r2SCAN predicts that the Ti-W-In compound Ti$_5$W$_3$In$_2$ [P4/mmm] has a largest atomic magnetic moment of 1.09 Bohr magnetons, a saturation magnetic polarisation J$_s$ of 0.00 T, a magnitude of the spin polarization at the Fermi level of 0.00 % and an energetic preference for ferromagnetism over the lowest-lying alternative ordering of -100 meV per magnetic atom.

r2SCAN predicts that the Mn-Co-Ga compound MnCo$_2$Ga$_4$ [P4/mmm] (remark: the magnetic order is undecided) has a largest atomic magnetic moment of 3.10 Bohr magnetons, a saturation magnetic polarisation J$_s$ of 0.00 T, a magnitude of the spin polarization at the Fermi level of 0.00 % and an energetic preference for ferromagnetism over the lowest-lying alternative ordering of -2 meV per magnetic atom.

r2SCAN+U predicts that ferric orthophosphate [Pbca] has a largest atomic magnetic moment of 3.85 Bohr magnetons, a saturation magnetic polarisation J$_s$ of 0.00 T and an energetic preference for ferromagnetism over the lowest-lying alternative ordering of -17 meV per magnetic atom. As measured, FePO4 (Pnma) has an ordered moment of 4.15 μB (for Fe, at 2 K, by neutron diffraction, on a powder).

r2SCAN+U+rVV10 gives YCoTiI7 [P-1] (remark: the magnetic order is undecided) a largest atomic magnetic moment of 2.34 Bohr magnetons and a saturation magnetic polarisation J$_s$ of 0.03 T.